Simulation summary

r²SCAN+U gives La2MnFeO6 (P-1) a crystal density of 6.58 g/cc and an E_compound − E_competing phases of 17 meV atom⁻¹. rev-vdW-DF2 gives lithium lead fluoride (LiPbF3) (No. 148) a formation energy per atom of -2.58 eV per atom. PBE predicts that erbium osmium silicide (ErOs2Si2) (No. 139) has a formation energy per atom of -0.70 eV per atom. r²SCAN+D3 predicts that silane (No. 14) has a V/N of 12.3 A^3/atom. DD-r²SCANH with spin-orbit coupling predicts that radium lutetium niobium oxide (Ra2LuNbO6) (No. 225) has a DD-r2SCANH minimum direct gap minus fundamental gap of 0.06 eV. r²SCAN predicts that Au2Ti4N3 (P-3m1) has a shear modulus of elasticity of 87.9 GPa and a Young's modulus E of 231 GPa. r²SCAN predicts that intermetallic LuAgSn (No. 216) has a V/N of 24.1 A^3/atom. PBE predicts that niobium tin antimonide (Nb6SnSb) (No. 200) has a V/N of 18.7 A^3/atom. PBE predicts that Na13Hg5 (P-3m1) has a magnetic moment of 0.00 Bohr magnetons per atom. r²SCAN gives intermetallic Lu3CuAu2In3 (No. 189) a V/N of 21.0 A^3/atom. HSE06 predicts that K3BF6 (No. 225) has a computed band gap of 8.97 eV. r²SCAN predicts that Cr2N (P-31m) has a crystal density of 6.26 g/cc, an E_compound − E_competing phases of 170 meV atom⁻¹, an atomisation energy per atom of 4.33 eV per atom and a D(EF) of 0.34 per eV per atom. Experimentally, it has a density of 6.51 g/cm³ (hexagonal, theoretical) and a cohesive energy of 4.78 eV per atom (hexagonal, atomization enthalpy at 298 K, thermochemical cycle). r²SCAN gives intermetallic Ti2Co2Sn (No. 127) a crystal density of 7.47 g/cc, an E_compound − E_competing phases of 84 meV atom⁻¹, an atomisation energy per atom of 4.73 eV per atom and a D(EF) of 0.44 per eV per atom. r²SCAN+rVV10 predicts that TiCl2F2 (No. 12) has a magnetic moment of 0.00 Bohr magnetons per atom. r²SCAN predicts that potassium thorium iridium oxide (K2ThIrO6) (No. 225) has a formation energy per atom of -2.13 eV per atom. PBE predicts that Y2C electride (R-3m) has a V/N of 23.1 A^3/atom. Measurements on Y2C (R-3m) find a volume of 22.71 Å³/atom (diffraction). r²SCAN gives rubidium thallium sulfide (RbTlS) (No. 194) a computed Eg (direct) of 2.14 eV. r²SCAN+rVV10 gives chromium trioxide (No. 2) a formation energy per atom of -1.57 eV per atom. When CrO3 (Ama2) is measured, the formation enthalpy is -579.9 kJ/mol (298 K). r²SCAN gives lithium magnesium osmium oxide (Li4Mg2Os2O9) (No. 12) a formation energy per atom of -1.97 eV per atom. r²SCAN predicts that yttrium copper germanide (Y3Cu4Ge4) (No. 71) has a bulk modulus B of 106 GPa. r²SCAN predicts that intermetallic Ta2V2CrOs3 (No. 6) has a V/N of 14.7 A^3/atom. r²SCAN+rVV10 predicts that lead uranium bromide (PbUBr) (No. 129) has a maximum on-site magnetic moment of 2.89 Bohr magnetons, a μ_0M_s of 0.00 T, an absolute value of the spin polarization at EF of 0.0 % and an energy of the lowest non-ferromagnetic order relative to the ferromagnetic state of -14 meV per magnetic atom. r²SCAN predicts that SrRuSiO5 (No. 15) has a computed band gap of 0.42 eV. r²SCAN+rVV10 gives thallium lead sulfide (Tl2Pb2S3) (No. 15) a formation energy per atom of -0.52 eV per atom. r²SCAN+U gives NaAg3Fe2O6 (C2/m) a V/N of 12.6 A^3/atom. optB86b-vdW predicts that thulium hydroxide (No. 176) has a crystal density of 6.36 g/cc and an E_compound − E_competing phases of 0 meV atom⁻¹. As measured, it has a density of 6.28 g/cm³. r²SCAN gives NaGeO(PO4) (Pna21) a crystal density of 3.60 g/cc, an E_compound − E_competing phases of 0 meV atom⁻¹ and an atomisation energy per atom of 5.01 eV per atom. r²SCAN predicts that sodium zinc phosphate (No. 5) has a computed band gap of 4.24 eV. r²SCAN predicts that YAuGa (P63/mmc) has a crystal density of 9.46 g/cc, an atomisation energy per atom of 4.35 eV per atom and a D(EF) of 0.404 per eV per atom. r²SCAN predicts that CsBaInTe3 (Cmcm) has a V/N of 46.1 A^3/atom. HSE06 predicts that silicon nitride (No. 55) has a computed band gap of 4.71 eV. When Si3N4 (amorphous) is measured, the band gap is 5.0 eV (stoichiometric). r²SCAN predicts that cesium silver iron chloride double perovskite has a crystal density of 3.92 g/cc, an E_compound − E_competing phases of -7 meV atom⁻¹ and an atomisation energy per atom of 3.23 eV per atom.